TaNbAs4 (Cm) | hybrid DFT (HSE06) | calculated band gap 0.0 eV
ZrSiN2O (Cc) | DFT (r2SCAN) | calculated band gap 3.8 eV
ScInGaAlO6 (R3) | PW91 | calculated band gap 3.1 eV
copper indium diselenide (R3m), (11-20) surface plane, 6.1 Å slab | DFT (PBEsol) | calculated band gap 0.2 eV; vs experimental value: bulk CuInSe2 (I-42d): band gap = 1.0 eV
Pt3SeS5 (R3), 2D form, 1-layer slab | PBE+D3(BJ) | calculated band gap 1.7 eV
BiSbTe3 (C2/m), 2D form, 1-layer slab | PBE0@PBE | calculated band gap 1.8 eV
hexagonal-diamond germanium (P63/mmc), (10-11) surface plane, slab thickness 7.8 Å, H-passivated | DFT (PBE) | calculated band gap 0.9 eV
lautite (CuAsS) (Pnma), (100) surface plane, 5.6 Å slab | DFT-LDA | calculated band gap 0.3 eV
SiO2 (P21), (100) surface, 4.3 Å film | PBE0@PBE | calculated band gap 8.2 eV; vs experimental value: bulk SiO2 (quartz, P3121): band gap = 9.0 eV (approximate)
PbSrHf2O6 (P4/mmm) | hybrid DFT (HSE06) | calculated band gap 4.3 eV
titanium disulfide (P63/mmc), 2D form, 4-layer slab | rev-vdW-DF2 (remark: doubtful: the gap is so narrow that the bands may be crossed or inverted) | calculated band gap 0.1 eV; vs experimental value: TiS2 (P-3m1): band gap = 1.0 eV (film, 1 layer, ARPES)
HZO (P21/m) | HSE06@PBE | calculated band gap 6.2 eV
Al4P2AsSb (Cm), (010) surface plane, 6.1 Å slab | DFT (PBE) | calculated band gap 0.2 eV
froodite (Bi2Pd), (001) surface plane, 16.8 Å slab | DFT (PBE) | calculated band gap 0.0 eV; vs experimental value: bulk Bi2Pd (α, C2/m): band gap = 0 eV (a metal, no gap)
rhombohedral germanium selenide, 2D form, 2-layer slab | HSE06@PBE | calculated band gap 1.5 eV; vs experimental value: GeSe (Pnma): band gap = 1.26 eV (nanostructure, 4 layers, diffuse reflectance)
InGaBAl3N6 (Cm) | DFT-LDA (remark: doubtful: the cells may differ in a second way, such as a distortion that only some of them made, so their differences needn't come from the stated change) | calculated band gap 2.0 eV
Ga5AlP3As3 (Pm) | HSE03 | calculated band gap 1.7 eV
LiAgTe (F-43m), (110) surface plane, 11.5 Å slab | HSE06@PBE | calculated band gap 2.0 eV
Ga2AsI (Cm) | PBEsol+D3(BJ) | calculated band gap 0.0 eV
ThSiO4 (I41/amd), (110) surface, 10.1 Å film | DFT (r2SCAN) | calculated band gap 4.7 eV
CuZnS4 (P21/c), (001) surface, 8.9 Å film | DFT (PBEsol) | calculated band gap 0.0 eV
Na2Mg2SbP (Cm) | AM05 | calculated band gap 0.4 eV
zinc-blende cadmium selenide, (110) surface plane, 6.5 Å slab | PBE+D3(BJ) | calculated band gap 1.5 eV; vs experimental value: bulk CdSe (zincblende, F-43m): band gap = 1.7 eV (300 K)
chromium disilicide (I4/mmm), (110) surface plane, 8.6 Å slab | DFT (r2SCAN) (remark: doubtful) | calculated band gap 0.0 eV; vs experimental value: bulk CrSi2 (P6222): band gap = 0.35 eV
boron nitride (P-6m2), 2D form, 2-layer slab | HSEsol | calculated band gap 5.7 eV; vs experimental value: BN (P-6m2): optical gap = 5.83 eV (film, 1 layer, UV-vis absorption)
zirconium silicate (P2) | DFT (PBEsol) | calculated band gap 4.5 eV; vs experimental value: ZrSiO4 (phase not stated): band gap = 6.5 eV (approximate)
CoNiB2 (Pmn21), (100) surface plane, 8.9 Å slab | DFT (PBEsol) | calculated band gap 0.0 eV
Sn2Pt2Se3S5, sheet | DFT (PBEsol) | calculated band gap 0.8 eV
Mg6SbAs3 (R-3m) | SCAN (remark: doubtful: the gap is so narrow that the bands may be crossed or inverted) | calculated band gap 0.1 eV
NbWS4 (Pm) | PBE+D3(BJ) | calculated band gap 0.0 eV
anti-Ruddlesden–Popper Ca4Bi2O, (100) surface plane, 9.4 Å slab | DFT (PBEsol) | calculated band gap 0.2 eV
Sn3Se4S2 (P-1) | GW (G0W0 from PBE) | calculated band gap 1.1 eV